Computed values

Ni2GaAl3 (space group Pmmm), at 3 GPa by DFT-PBE => density of states within about 0.2 eV of the Fermi level 0.492 states/eV per atom
trigonal Hg2STe (space group P3m1, trigonal) by DFT-PBEsol => lowest optical phonon at the zone centre (negative if imaginary) 15.78 cm⁻¹
rhombohedral BaTiO3 by DFT-HSE06 => computed band gap 4.1 eV; vs experiment: BaTiO3 (perovskite): band gap 3.2 eV (approximate, undoped)
tetragonal Fe2MnNi2 (space group I4mm, tetragonal) by PET-OMat-S (machine-learned potential) => shear modulus (Hill average) 71.98 GPa, Young's modulus (Hill average) 181.2 GPa, elastic constant C11 266.8 GPa, elastic constant C12 -0.34 GPa, elastic constant C13 100.4 GPa, elastic constant C33 194.6 GPa
rock salt MnS (space group Fm-3m, cubic), with the lattice vectors of CdS by DFT-r2SCAN (remark: without LO-TO splitting) => top optical phonon 75 cm-1; vs experiment: unstrained MnS (rock salt, Fm-3m): highest zone-centre phonon 185 cm⁻¹ (infrared reflectance)
orthorhombic RuCoCuAl3 (space group Amm2, orthorhombic), uniaxial strain ∥ [100]: -1.2% by DFT-PBE => longest distance from Cu to its first shell of neighbours 2.970 Å, mean transverse strain 0.439 %
monoclinic PdPt3SiGe3 (space group Pm, monoclinic), (001) plane strained biaxially by -1% by DFT-r2SCAN => volume 16 Å³/atom
tetragonal Mn6PtNiN2 (space group P4/mmm, tetragonal), (001) plane strained biaxially by -2.4% by r2SCAN+rVV10 => density of states within about 0.2 eV of the Fermi level 1.141 states/eV per atom, energy relative to the unstrained cell 27.91 meV/atom, mean in-plane stress, positive in tension -19.24 GPa
ScInN2 (space group R-3m), -3% uniaxial strain along [0001] by revPBE (remark: doubtful: it includes the strain energy of another functional's geometry) => energy relative to the unstrained cell 23.09 meV/atom
tetragonal Cs2Pb2Cl3I3 (space group P-4m2, tetragonal), 6 GPa by DFT-HSE06 => computed smallest direct gap 2.072 eV
tetragonal Ba3Sn2Te7 (space group I4/mmm, tetragonal), 2 GPa by DFT-r2SCAN (remark: doubtful) => density of states within about 0.4 eV of the Fermi level 0.279 states/eV per atom
rhombohedral MnSnCl6 (space group R3, rhombohedral), (0001) plane strained biaxially by +2% by DFT-HSE06 => largest spin moment on one atom 4.554 μB
BN, sheet, -1% biaxial strain in its plane by DFT-PBE (remark: without LO-TO splitting) => top optical phonon 1396 cm-1
monoclinic MgZn2O3 (space group Cm, monoclinic), (100) plane strained biaxially by +1.2% by rigid-ion Morse (force field) => volume 12 Å³/atom
trigonal AgNiSn2 (space group P-3m1, trigonal) by DFT-PBE => lowest optical phonon at the zone centre (negative if imaginary) 93.18 cm⁻¹
monoclinic CrF2 (space group P21/c, monoclinic), uniaxial strain ∥ [100]: +1.5% by DFT-r2SCAN => mean electron mass 2.49 m_e
rhombohedral Ga5AlAs6 (space group R3, rhombohedral) by PET-MAD-S 1.6 (machine-learned potential) => elastic constant C44 32.87 GPa
rhombohedral CoNiSi2As2 (space group R3m, rhombohedral), +1.2% shear deformation between [1-100] and [11-20] by WC => density of states within about 0.2 eV of the Fermi level 0.449 states/eV per atom
BaSrZr2O6 (space group P4/mmm) by PET-MAD-S 1.6 (machine-learned potential) (remark: without LO-TO splitting) => top optical phonon 752 cm-1
hexagonal Li3N (space group P6/mmm, hexagonal), (10-10) plane strained biaxially by +3% by DFT-PBEsol => volume 11 Å³/atom; vs experiment: unstrained Li3N (P6/mmm): volume 11.36 Å³/atom (diffraction)
MgGeO2 (space group P4mm) by rev-vdW-DF2 => computed smallest direct gap 2.156 eV
hexagonal HgTe (space group P63/mmc, hexagonal) by DFT-PBE => density 7.205 g/cm³, mean distance to the nearest neighbour 2.811 Å, shortest distance from Hg to another atom 2.811 Å; vs experiment: HgTe (sphalerite, F-43m): density 8.0855 g/cm³ (298 K, X-ray density)
SnMoS4 (space group Cm) by PBE+D3(BJ) => volume 20 Å³/atom
tetragonal BaAl4 (space group I4/mmm, tetragonal), (001) plane strained biaxially by +1.5% by DFT-PBE => density of states within about 0.2 eV of the Fermi level 0.295 states/eV per atom
cubic Cs2KInI6 (space group Fm-3m, cubic), (001) plane strained biaxially by -1.2% by DFT-r2SCAN => computed band gap 1.7 eV
orthorhombic InGaSbAs (space group I212121, orthorhombic) by DFT-PBE => shear modulus (Hill average) 26.42 GPa, Young's modulus (Hill average) 66.55 GPa, Poisson's ratio (Hill average) 0.260, Vickers hardness (empirical estimate) 3.989 GPa, longitudinal speed of sound in a polycrystal 3.909 km/s, transverse speed of sound in a polycrystal 2.228 km/s
trigonal Sc2AlN3 (space group P-3m1, trigonal), uniaxial strain ∥ [1-100]: +3% by MACE-MPA-0 (machine-learned potential) => lowest optical phonon at the zone centre (negative if imaginary) 153.6 cm⁻¹
tetragonal TaSi3Ge4 (space group P-4m2, tetragonal) by DFT-PBEsol => energy of formation 0.4 eV/atom
tetragonal BaSnZr2O6 (space group P4/mmm, tetragonal) by DFT-PBEsol => volume 14 Å³/atom
NbMoC2 (space group Pmm2), +1% biaxial strain in the (001) plane by DFT-PBEsol => volume 11 Å³/atom
La2TiO5 (space group Pnma), +1.6% uniaxial strain along [100] by DFT-PBEsol => volume 15 Å³/atom; vs experiment: unstrained La2TiO5 (Pnma): volume 15.46 Å³/atom (293 K, diffraction)
tetragonal Na4CuTl3 (space group P-4m2, tetragonal) by DFT-PBE => volume 25 Å³/atom